Simulation summary

Compound, Space group, Case, Theory, Result, measured
lanthanum lutetium oxide (LaLuO₃), "C2/m, no. 12", -, r2SCAN meta-GGA, formation energy -3.74 eV per atom, -
beta-silver iodide, -, -, r2SCAN meta-GGA, volume 35.6 Å³ per atom, volume = 34.03 Å³/atom (diffraction)
VPbAs₂Cl₂, "P2/m, no. 10", at 0.5 GPa, rVV10, volume 23.1 Å³ per atom, -
ScAlN2, R-3m, -, DFT (PBE), elastic constant C33 492.6 GPa; elastic constant C44 131.8 GPa; Poisson's ratio (Hill average) 0.226; longitudinal speed of sound in a polycrystal 10.01 km/s; transverse speed of sound in a polycrystal 5.955 km/s; elastic Debye temperature 911.1 K, -
V₂HfMoSe₈, "Cmmm, no. 65", -, DFT (PBE), density of states within about 0.4 eV of the Fermi level 0.678 states/eV per atom; spin polarisation near the Fermi level 28.71 %; largest spin moment on one atom 1.311 μB, -
ordered InP₀.₅As₀.₅, "P4̄m2, no. 115", -, MACE-MPA-0+D3(BJ) (machine-learned potential), formation energy -0.18 eV per atom, -
demicheleite-(Cl) (BiSCl), Pnma, at 6 GPa, HSE06 hybrid DFT, computed band gap 2.30 eV, BiSCl (Pnma) at ambient pressure: band gap = 1.89 eV (experimental value quoted from Springer Materials)
PtHgIn, "P3m1, no. 156", -2.4% biaxial strain in the (0001) plane, r2SCAN meta-GGA, strain normal to the (0001) plane 3.079 %, -